DFT results

InPF6 (R-3) | AM05 | average electron effective mass 0.77 m0
Ga5N3PAs (R3m) | PET-MAD-S 1.6 (machine-learned potential) | V/N 15 Å3/atom
NbFe2 (Fd-3m), no spin | GGA-PBEsol | DOS within ~0.2 eV of EF 1.494 states/eV per atom | ΔE relative to the FM-initialized calculation 26.52 meV per Fe atom
Cu2ZnSiS4 (copper zinc silicon sulfide) (Pc), -0.5% strain applied along the [100] axis | GGA-PBEsol | theoretical band-gap energy 1.7 eV; vs lab value: unstrained Cu2ZnSiS4 (α, orthorhombic): band gap 3.25 eV
TiMn2S4 (Cm), -1.6% isotropic strain within the (001) plane | GGA-PBEsol | DOS within ~0.2 eV of EF 0.629 states/eV per atom | spin polarization near the Fermi level -23.47 % | largest local spin magnetic moment μ_spin 1.368 μ_B | strain energy Es 5.045 meV atom⁻¹ | mean in-plane stress σ∥ (positive = tensile) -3.708 GPa
TaW4Mo4 (I4/mmm) | EAM (force field) | lowest optical phonon frequency at Γ (imaginary shown as negative) 103.8 1/cm
MoCrBaO6 (Cm), cell parameters taken from CaCrMoO6 | r²SCAN-L | magnetization M 0.2 μB per atom
pyrite-type zinc peroxide, +1% strain applied along the [110] axis | r²SCAN | optical transition energy (median) 10.03 eV | strain energy Es 0.541 meV atom⁻¹ | uniaxial tensile stress (negative in compression) 1.786 GPa
C6F4I2 (P21/c) | r²SCAN+D3(BJ) | cell parameter a 7.945 Å | unit cell dimension b 5.978 Å | lattice parameter c 9.049 Å | density 3.157 g/cc | mean nearest-neighbour distance 1.466 Å | lattice angle β of the conventional cell 100.4 deg; vs lab value: a = 6.219, b = 11.617, c = 5.788 Å (180 K, X-ray diffraction, on the paper's own axes)
TlGa3Al3Sb7 (R3m) | GGA-PBEsol | V/N 30 Å3/atom
Na2FeC5N6H4O3 (Pnnm), -1% biaxial strain in the (001) plane | PET-MAD-S 1.6 (machine-learned potential) | V/N 13 Å3/atom; vs lab value: unstrained Na2FeC5N6H4O3 (Pnnm): volume 13.72 Å³/atom (293 K, diffraction)
Al4GaN5 (Imm2) | r²SCAN | theoretical Eg^dir 3.770 eV
Ga3AlPt4Mg2 (C2/c) | PET-OMAD-S (machine-learned potential) | S-wave velocity of the polycrystalline material 1.766 km/s | Debye temperature ΘD from the average sound velocity 232.7 K
AgKO2 (Pmmm), -2% isotropic strain within the (001) plane | HSE06 | theoretical Eg^dir 2.963 eV | directionally averaged hole effective mass (harmonic mean) 1.662 m0 | strain energy Es 6.076 meV atom⁻¹ | mean in-plane stress σ∥ (positive = tensile) -2.966 GPa
Pt2PdSi4 (R-3m), -0.8% isotropic strain within the (0001) plane | PBEsol+DMFT | theoretical band-gap energy 0.0 eV
BiScNa2Se2S2 (P2/m), +1.5% (001) biaxial strain, out-of-plane dimension fixed | v2-sregTM | absorption edge at α = 10 μm⁻¹ 2.465 eV | reflectance at 589 nm 30.27 % | index of refraction at 589 nm 3.446 | imaginary refractive index (589 nm) 0.014 | index of refraction at 193 nm 1.057 | imaginary refractive index (193 nm) 1.355